At the HSE06 level, tetragonal Mg$_{2}$CdSeTe$_{2}$ (I$\bar{4}$m2) shows a theoretical E$_{g}$ of 2.3 eV.

According to HSE06, rhombohedral Ti$_{2}$Ge$_{5}$C$_{7}$ (R3m) has a theoretical E$_{g}$ of 1.5 eV.

At the r²SCAN+D3(BJ) level, tetragonal Hf$_{3}$Ba$_{4}$O$_{10}$ (I4/mmm) (under 8 GPa) shows a theoretical E$_{g}$ of 4.3 eV.

At the r²SCAN level, orthorhombic GaTi$_{2}$P (Cmcm) (at the lattice parameters of Zr$_{2}$GaP) shows a theoretical E$_{g}$ of 0.0 eV.

When V2ZnO6 (C2/m) at ambient pressure is measured, the band gap is 2.09 eV (powder, diffuse reflectance). According to HSE06, orthorhombic V$_{2}$ZnO$_{6}$ (Amm2) (under 8 GPa) has a theoretical E$_{g}$ of 3.2 eV.

As measured, unstrained AlAs (cubic, F-43m) has a band gap of 2.16 eV (indirect). At the HSE06 level, NiAs-type AlAs (P63/mmc) (-2.4% biaxial strain in the (0001) plane) shows a theoretical E$_{g}$ of 0.0 eV.

At the HSE12s level, tetragonal ZnFeY$_{2}$C (P4/mmm) (+2.4% uniaxial deformation along [110]) shows a theoretical E$_{g}$ of 0.0 eV.

At the r²SCAN+rVV10 level, orthorhombic Al$_{4}$As$_{3}$Sb (Pmm2) ((001)-plane biaxial strain: +0.5%) shows a theoretical E$_{g}$ of 1.1 eV.

According to HSE06, tetragonal Cd$_{4}$O$_{3}$S (I$\bar{4}$2m) (under 12 GPa) has a theoretical E$_{g}$ of 1.3 eV.

According to AM05, tetragonal Zn$_{2}$YGe (P4/mmm) ((001)-plane biaxial strain: +0.8%) has a theoretical E$_{g}$ of 0.0 eV.

At the HSE06 level, tetragonal Au$_{4}$Sc$_{3}$Zr (I4mm) shows a theoretical E$_{g}$ of 0.0 eV.

At the DD-r²SCANH level, rhombohedral C$_{3}$H$_{12}$GaN (R3m) shows a theoretical E$_{g}$ of 9.0 eV.